Simulation summary

Q: What does PET-OMAD-S (machine-learned potential) give for barium selenite in #11?
A: The cell volume per atom is 17.1 Å^3/atom.

Q: What does HSEsol give for Sr3GaO in #221?
A: The cell volume per atom is 26.4 Å^3/atom.

Q: What does r2SCAN meta-GGA give for MgHgSe2 in #12?
A: The cell volume per atom is 25.3 Å^3/atom.

Task: estimate the r2SCAN meta-GGA result for VTl2F4 in #139.
Answer: cell volume per atom 17.1 Å^3/atom

Q: What does PET-OMat-S (machine-learned potential) give for zinc-blende gallium(III) antimonide (under biaxial strain of -2% in the (001) plane)?
A: The cell volume per atom is 29.3 Å^3/atom.

Task: estimate the DFT (PBEsol) result for CdZn2Se3 in Cc.
Answer: cell volume per atom 24.1 Å^3/atom

Task: estimate the DFT (PBEsol) result for HfZrSi4C6 in #8.
Answer: cell volume per atom 12.0 Å^3/atom

Task: estimate the DFT (PBEsol) result for Hf2Ti2P in #164.
Answer: cell volume per atom 18.6 Å^3/atom

Q: What does DFT (PBEsol) give for caesium zirconium chloride in #164 (+0.5% uniaxial strain parallel to [1-100])?
A: The cell volume per atom is 30.2 Å^3/atom.
In experiments on unstrained Cs2ZrCl6 (Fm-3m), the volume is 31.31 Å³/atom (diffraction).

Q: What does rigid-ion Morse (force field) give for Mg2ZnO3 in #12?
A: The cell volume per atom is 9.4 Å^3/atom.

Task: estimate the r2SCAN+rVV10 result for Sr2PbSnO6 in #14 (under an applied pressure of 12 GPa).
Answer: cell volume per atom 12.9 Å^3/atom

Task: estimate the PET-OMAD-S (machine-learned potential) result for Ba2SeH2 in I4/mmm.
Answer: cell volume per atom 23.3 Å^3/atom

Q: What does HSE12+SOC give for VIr3 in Pm-3m (at 9 GPa)?
A: The cell volume per atom is 13.3 Å^3/atom.
Experimentally, VIr3 (Pm-3m) at ambient pressure has a volume of 13.83 Å³/atom (diffraction).

Q: What does HSE06+D3 give for TeP2O6F2 in P-3 (+0.5% biaxial strain in the (0001) plane)?
A: The cell volume per atom is 14.6 Å^3/atom.

Task: estimate the DFT (PBEsol) result for CdRhNiIn in F-43m.
Answer: cell volume per atom 15.4 Å^3/atom

Task: estimate the DFT (PBEsol) result for chalcopyrite copper aluminium ditelluride (under an applied pressure of 1.5 GPa).
Answer: cell volume per atom 26.2 Å^3/atom

Q: What does PET-OMAD-S (machine-learned potential) give for CaLuRh2 in #65?
A: The cell volume per atom is 18.7 Å^3/atom.

Task: estimate the BEEF-vdW result for Sn3SSe3Te2 in #156.
Answer: cell volume per atom 30.8 Å^3/atom

Q: What does DFT-LDA give for RuNi2Ge4 in #166?
A: The cell volume per atom is 14.6 Å^3/atom.

Q: What does PET-OMAD-S (machine-learned potential) give for In7P3Bi2Sb2 in #160?
A: The cell volume per atom is 31.2 Å^3/atom.

Q: What does DFT (PBEsol) give for AISe in #166 (under biaxial strain of +0.75% in the (11-20) plane)?
A: The cell volume per atom is 21.8 Å^3/atom.
Measurements on unstrained AgInSe2 (I-42d) find a volume of 27.00 Å³/atom (diffraction).

Task: estimate the r2SCAN meta-GGA result for Mg2Zn3CdS2Se4 in #1.
Answer: cell volume per atom 23.7 Å^3/atom

Task: estimate the r2SCAN+rVV10 result for Ta2NiIrPt2Zn2 in #21 (under biaxial strain of -1.6% in the (001) plane).
Answer: cell volume per atom 14.2 Å^3/atom

Q: What does r2SCAN meta-GGA give for Mg2BeHgZn2Te6 in C2?
A: The cell volume per atom is 30.2 Å^3/atom.

Q: What does PET-MAD-S 1.6 (machine-learned potential) give for Hg2Cd3S2Te3 in #44?
A: The cell volume per atom is 31.2 Å^3/atom.

Task: estimate the r2SCAN meta-GGA result for TiMo7 in #65.
Answer: cell volume per atom 15.6 Å^3/atom

Q: What does r2SCAN meta-GGA give for NbCoGe in #186?
A: The cell volume per atom is 14.5 Å^3/atom.

Task: estimate the DFT (PBEsol) result for BaSrAuSb in F-43m.
Answer: cell volume per atom 31.4 Å^3/atom

Q: What does r2SCAN meta-GGA give for YNi4Si in Cmmm?
A: The cell volume per atom is 13.3 Å^3/atom.

Task: estimate the DFT (PBEsol) result for LiAgIn2 in Fm-3m.
Answer: cell volume per atom 19.2 Å^3/atom

Task: estimate the SevenNet-0 (machine-learned potential) result for SrNiSi2 in #160.
Answer: cell volume per atom 19.3 Å^3/atom

Task: estimate the r2SCAN meta-GGA result for NiCo2Ga3 in P4/mmm.
Answer: cell volume per atom 11.7 Å^3/atom